DFT results

Within PBE+U, cubic AsF12Ni3 (Im-3m) is found to have a highest spin moment of any atom of 1.720 μ_B.

Within PBE+D3(BJ), TiS2 (P-3m1) is found to have a lowest zone-centre optic mode frequency (negative when imaginary) of 169.5 cm-1.

Within PBEsol, rhombohedral Mg (R-3m) is found to have an electronic DOS in a window of about ±0.2 eV centered on the Fermi energy of 0.399 states/eV per atom.

orthorhombic MnTe (Cmc21) (uniaxial [010] strain of -0.75%) was studied in PET-OMat-S (machine-learned potential), where its mean atomic volume equals 32.3 Å³/atom. In the lab, unstrained MnTe (P63/mmc) shows a volume of 25.20 Å³/atom (diffraction).

Within PBEsol, hexagonal Co2Fe (P-6m2) is found to have a net magnetization of 1.46 μ_B/atom.

Within MACE-MPA-0+D3(BJ) (machine-learned potential), trigonal In4SSe3 (P3m1) (remark: without LO-TO splitting) is found to have a maximum zone-center phonon frequency (no LO-TO splitting) of 268 cm-1.

Within PBEsol, tetragonal AsFeLi (P4/nmm) (uniaxial [001] strain of +0.5%) is found to have an electronic DOS in a window of about ±0.2 eV centered on the Fermi energy of 0.615 states/eV per atom, a spin polarization around the Fermi energy of -39.43 %, a highest spin moment of any atom of 0.342 μ_B, a strain-induced change in total energy of 0.071 meV/atom and an axial stress under uniaxial loading (tensile positive) of 0.403 GPa.

Within AM05, orthorhombic GeO4Sn (Cmmm) (uniaxial [100] strain of +0.5%) is found to have a strain-induced change in total energy of 0.261 meV/atom and an axial stress under uniaxial loading (tensile positive) of 1.515 GPa.